First-principles data

[r2SCAN+U+rVV10] Rb2MnCl4 (rubidium tetrachloromanganate(II)) (No. 139): volume = 28.9 Å3/atom [measured: volume = 29.40 Å³/atom (diffraction)]
[r2SCAN] YCoGe2 (Cmcm): net magnetization = 0.00 μB/atom
[r2SCAN+U] MgMo2O4 (No. 227): site magnetic moment (max.) = 1.75 μB, saturation magnetisation μ_0M_s = 0.00 T, energy advantage of parallel spin alignment over the best alternative arrangement = -217 meV per magnetic atom
[r2SCAN] Ca2TiReO6 (P21/m): ΔH_f = -2.89 eV/atom
[PBE] RbGd2F7 (No. 63): site magnetic moment (max.) = 6.82 μB, saturation magnetisation μ_0M_s = 0.00 T, energy advantage of parallel spin alignment over the best alternative arrangement = 0.0 meV per magnetic atom
[r2SCAN+U] Co2AlO4 (Imma): net magnetization = 0.00 μB/atom
[r2SCAN+rVV10] CsLa3O5 (No. 160): ΔH_f = -3.31 eV/atom
[r2SCAN+U] Al3CrO6 (P-1): energy advantage of parallel spin alignment over the best alternative arrangement = -23.6 meV per magnetic atom
[PBE] Rb3Ta3O6(BO3)2 (No. 189): ΔH_f = -2.61 eV/atom
[r2SCAN] MgTi2O4 (Cmcm): net magnetization = 0.00 μB/atom
[r2SCAN+U] Mn3Fe2F12 (R-3c): site magnetic moment (max.) = 4.06 μB, saturation magnetisation μ_0M_s = 0.18 T, energy advantage of parallel spin alignment over the best alternative arrangement = -89 meV per magnetic atom
[r2SCAN+D3] Ca(OH)2 (slaked lime) (No. 33): ΔH_f = -2.02 eV/atom [measured: Ca(OH)2 (portlandite, P-3m1): formation enthalpy = -235.8 kcal/mol, or -2.045 eV/atom (298 K)]
[DD-r2SCANH with spin-orbit coupling] MgSe (magnesium selenide) (No. 136): calculated bandgap energy = 4.59 eV [measured: MgSe (zinc blende, F-43m): band gap = 4.05 eV (300 K)]
[PBE] Be2PO2F5 (No. 1): ΔH_f = -2.83 eV/atom
[HSEsol] CaMg3Te4 (No. 121): calculated smallest direct band-gap energy E_g,dir = 3.27 eV, calculated band gap with SOC = 3.00 eV, calculated density = 3.65 g cm⁻³, formation energy ΔE_cp relative to the most competing phases = 94 meV/atom
[PBE] Cs2Tl (Fm-3m): site magnetic moment (max.) = 0.82 μB, saturation magnetisation μ_0M_s = 0.00 T, spin polarization ratio at the Fermi energy (absolute value) = 0.0 %, energy advantage of parallel spin alignment over the best alternative arrangement = -106 meV per magnetic atom